Computed values

chalcopyrite zinc tin diarsenide
functional: DFT-HSE06
calculated largest eigenvalue gap in the neighborhood of the Fermi level: 0.658 eV
calculated energy gap between occupied and unoccupied states: 0.658 eV
lab value: band gap = 0.59 eV (single crystal)

NiAs-type magnesium telluride
functional: DFT-PBEsol
calculated largest eigenvalue gap in the neighborhood of the Fermi level: 0.808 eV
calculated energy gap between occupied and unoccupied states: 0.808 eV
lab value: MgTe (phase not stated): band gap = 3.5 eV (approximate value)

zinc blende magnesium selenide (#216), rhodium dopant on a magnesium site (RhMg), 3.7% Rh substitution
functional: DFT-PBEsol
remark: doubtful
calculated largest eigenvalue gap in the neighborhood of the Fermi level: 0.626 eV
lab value: undoped MgSe (zincblende, F-43m): band gap = 4.0 eV

Ba2 Bi1 O6 Os1 (#148), chlorine dopant on an oxygen site (ClO), 1 of 18 replaced
functional: DFT-HSE06
remark: not the ground state
calculated largest eigenvalue gap in the neighborhood of the Fermi level: 1.387 eV
calculated energy gap between occupied and unoccupied states: 1.387 eV
M$_{tot}$ per cell: 8 μB
largest on-site spin moment: 1.650 μB

Mg5SSe4 (Immm), Sb substituting for S, 1 in 7
functional: DFT-HSE06
calculated largest eigenvalue gap in the neighborhood of the Fermi level: 1.066 eV
calculated energy gap between occupied and unoccupied states: 0.932 eV
M$_{tot}$ per cell: 1 μB
largest on-site spin moment: 0.367 μB

AgAlS2 (P3m1), Ca substituting for Ag, 25% Ca
functional: LAK
calculated largest eigenvalue gap in the neighborhood of the Fermi level: 1.995 eV
calculated energy gap between occupied and unoccupied states: 0.000 eV
lab value: undoped AgAlS2 (I-42d): band gap = 3.13 eV (single crystal, room-temperature gap)

KLuW2O8 (C2/c)
functional: r2SCAN+D3(BJ)-ATM
calculated largest eigenvalue gap in the neighborhood of the Fermi level: 3.979 eV
calculated energy gap between occupied and unoccupied states: 3.979 eV

Al2 Se1 Te3 Zn1 (#1), gallium dopant on an aluminum site (GaAl) (site 2 of 2), 25% Ga substitution
functional: DFT-r2SCAN
calculated largest eigenvalue gap in the neighborhood of the Fermi level: 1.565 eV
calculated energy gap between occupied and unoccupied states: 1.565 eV

S6 Se2 Sn3 Ti1 (#5), neutral missing sulfur atom (VS) (site 1 of 3), 24-atom simulation cell
functional: DFT-HSE06
calculated largest eigenvalue gap in the neighborhood of the Fermi level: 0.707 eV
calculated energy gap between occupied and unoccupied states: 0.707 eV

ordered AlP$_{0.125}$As$_{0.875}$ (#146)
functional: DFT-HSE06
calculated largest eigenvalue gap in the neighborhood of the Fermi level: 1.093 eV
calculated energy gap between occupied and unoccupied states: 1.093 eV

Mo3 Se6 Te2 W1 (#44), neutral interstitial oxygen atom ($\mathrm{O_{i}}$), 24-atom simulation cell
functional: DFT-HSE06
calculated largest eigenvalue gap in the neighborhood of the Fermi level: 1.085 eV
calculated energy gap between occupied and unoccupied states: 1.085 eV

Cd1 O2 Sn1 (#1), neutral missing tin atom (VSn) (site 1 of 3), 24-atom simulation cell
functional: HSE06+D3(BJ)
calculated largest eigenvalue gap in the neighborhood of the Fermi level: 1.581 eV
calculated energy gap between occupied and unoccupied states: 0.000 eV